## trigonal Ge₂SbGaTe₅ (P3m1, #156), +1.5% biaxial (0001) strain at constant perpendicular cell length
rev-vdW-DF2 results
mean NN distance: 2.947 angstrom
shortest center-to-vertex distance in the Te coordination polyhedron: 2.804 angstrom
first-shell Te bond distance (max.): 3.206 angstrom

## B2 CoAl (Pm-3m)
r²SCAN+rVV10 results
remark: without LO-TO splitting
highest Γ-point phonon frequency: 355 cm-1

## cubic CdCuCo₄O₈ (F4̄3m, #216)
PBE results
remark: doubtful
density of electronic states g(E) within roughly 0.4 eV on either side of the Fermi level: 0.417 states/eV per atom
spin polarisation in the vicinity of the Fermi level: -34.45 %

## tetragonal ZrSiS (P4/nmm, #129), +1.6% isotropic strain within the (110) plane
r2SCAN results
computed band-gap energy: 0.00 eV
experimental value: unstrained ZrSiS (tetragonal layered, P4/nmm): band gap 0 eV (metallic, no gap)

## trigonal HfW₅CN₅ (P3m1, #156)
PBE results
computed band-gap energy: 0.00 eV

## cubic In (Pm3̄m, #221)
SCAN results
remark: doubtful
mean carrier speed at the Fermi energy: 14.33 10⁵ m/s

## cubic Cu₃Ga (Pm3̄m, #221)
r2SCAN results
volume: 12.1 Å³ per atom

## cubic Li₂AuIn (F4̄3m, #216), at 5 GPa
r2SCAN results
density of electronic states g(E) within roughly 0.2 eV on either side of the Fermi level: 0.276 states/eV per atom
mean carrier speed at the Fermi energy: 11.53 10⁵ m/s